We ran r²SCAN+rVV10 on HgAl2Te4 [P-42m] and found that its crystal density is 5.65 g cm⁻³ and its E_coh per atom is 3.05 eV atom⁻¹. Measurements on HgAl2Te4 (defect chalcopyrite (uncertain), I-4) find a density of 5.81 g/cm³.
When TaNb4Sb2Te2 [C2/m] is calculated with PBEsol, at 300 K with vibrations, the mean atomic volume at T = 300 K from the PBEsol functional with lattice vibrations is 21.14 Å3/atom.
When CsClF [Pbam] is calculated with r²SCAN+rVV10, the crystal density is 2.92 g cm⁻³ and the E_coh per atom is 2.98 eV atom⁻¹.
We ran r²SCAN+rVV10 on Li3PH(BH4) [Cm] and found that its calculated direct gap Eg^dir is 3.13 eV.
When Rb2CeBr6 [Fm-3m] is calculated with HSE, the calculated direct gap Eg^dir is 2.64 eV.
When GaSbO3 [R3m] is calculated with r²SCAN, the atomic volume is 12.6 Å3/atom.
When NbOCl3 [Imm2] is calculated with r²SCAN+D4, the atomic volume is 24.7 Å3/atom. Experiment gives NbOCl3 (P-421m) a volume of 23.43 Å³/atom (diffraction).
When AcPt4Bi [F-43m] is calculated with r²SCAN+rVV10, the atomic volume is 19.9 Å3/atom.
When Ba2(OH)3I [P-62m] is calculated with r²SCAN+rVV10, the atomic volume is 17.2 Å3/atom.
When ZrSb3 [Im-3m] is calculated with r²SCAN+rVV10, for the best-conducting or the mean polarisation, the ħω_p of the lowest plasmon (most conductive polarisation or polarisation average) is 15.77 eV.
We ran r²SCAN+rVV10 on BaCu2S2 [P-3m1] and found that its frequency of the lowest-lying optical mode is 59 cm^-1, its highest zone-centre phonon wavenumber with the longitudinal-optical (LO) correction is 310 cm^-1 and its in-phase vibration frequency of Cu and its periodic replicas is 99 cm^-1.
We ran r²SCAN on BaPtSi3 [I4mm] and found that its crystal density is 7.01 g cm⁻³, its energy relative to competing phases is 14 meV/atom, its E_coh per atom is 4.99 eV atom⁻¹ and its electronic DOS g(EF) is 0.33 per eV per atom.
When Cu6P2S [I4/mmm] is calculated with r²SCAN, the atomic volume is 13.8 Å3/atom.
We ran G₀W₀@r²SCAN on calcite-type ScBO3 and found that its minimum direct G0W0 band gap (r2SCAN starting point) is 7.59 eV and its minimum direct gap minus fundamental gap from G0W0 on top of r2SCAN is 0.00 eV.
When LiMg2TcN4 [Pna21] is calculated with HSE, the calculated direct gap Eg^dir is 3.24 eV.
When PtInAl [R-3m] (wavelength: 633, thickness: 10) is calculated with GGA-PBEsol, the color coordinate b* is 30, the chroma is 32, the solar absorption efficiency of a flat surface is 25 %, the T_vis (daylight, 10 nm thick film) is 56 %, the width of the photon-energy interval showing hyperbolic behaviour is 0.00 eV and the variation of reflectance R with polarisation at 633 nm is 2 points.
When cubic VFeSb is calculated with GGA-PBEsol, the net magnetic moment μ is 0.00 μB/atom.
We ran anisotropic Eliashberg theory in PBEsol on TiSiS [I4/mmm] and found that its superconducting transition temperature from anisotropic Eliashberg theory is 0.0 K.
We ran r²SCAN+rVV10 on Hg2Cd [I4/mmm] and found that its atomic volume is 22.8 Å3/atom.
We ran r²SCAN, averaged at 300 K on YAuS2 [P-421m] and found that its average hole effective mass is 0.81 m0.
We ran r²SCAN+rVV10 on Hg7Sb2 [R-3] and found that its formation energy is 0.05 eV atom⁻¹.
When Na6ZnS4 [P63mc] is calculated with r²SCAN+rVV10 (remark: without LO-TO splitting), the highest Γ-point phonon frequency is 314 cm^-1.
When KBe2Sb2 [I4/mmm] is calculated with r²SCAN, the minimum over directions of the r2SCAN phonon-limited resistivity ρ at 300 K is 22.95 μΩ·cm, the resistivity ratio of the least conductive to the most conductive direction at the r2SCAN level is 321.14, the resistivity due to phonon scattering at 77 K, calculated with Ziman's formula is 6.73 μΩ·cm, the phonon-limited (1/ρ)(dρ/dT) at T = 300 K from r2SCAN is 0.367 % per K, the Drude momentum relaxation time at T = 300 K calculated with r²SCAN is 6.7 fs and the r2SCAN plasma frequency is 4.60 eV.
When aragonite-type BaCO3 is calculated with r²SCAN, the ion-clamped dielectric constant is 2.69, the lowest optical phonon frequency ω_opt(Γ) is 73 cm^-1 and the highest zone-centre phonon wavenumber with the longitudinal-optical (LO) correction is 1531 cm^-1.
We ran r²SCAN on SrNb3O6 [P-62m] and found that its net magnetic moment μ is 0.00 μB/atom.
When wurtzite ZnS [P63mc] (temperature: 300, bands: hse06, carriers: holes, doping: 19) is calculated with r²SCAN's bands fitted to HSE06's (with spin-orbit coupling), the SOC-included HSE06 gap of the input bands is 3.33 eV.
When monoclinic AlNbO4 [C2/m] is calculated with GGA-PBEsol, the PBEsol (∂P/∂T)_V at 300 K is 1.95 MPa/K.
We ran HSE06+D3 on In3GaTe4 [P3m1] and found that its formation energy is -0.37 eV atom⁻¹.
We ran r²SCAN+rVV10 on B2 PtAl [Pm-3m] and found that its formation energy is -0.98 eV atom⁻¹. Measurements on PtAl (P213) find a formation enthalpy of -47.95 kcal/mol (298 K).
We ran r²SCAN+rVV10 on Cs2TlBiI6 [R-3] and found that its effective hole mass mh* along the direction of largest mass is 0.36 m0, its VB1–VB2 splitting at the VBM is 0.98 eV, its minimum interband spacing to the next-higher band over near-edge electron states is 0.00 eV, its smallest energy separation to the next band among states near the valence band maximum is 0.86 eV, its max(me*, mh*) over all directions is 0.46 m0 and its maximum DOS mass md* of the two carrier types is 0.94 m0.
We ran HSE on BaRe2O8 [I-4m2] and found that its calculated E_gap is 5.58 eV.
We ran HSE on CdIn2I4 [I-42m] and found that its calculated direct gap Eg^dir is 1.14 eV.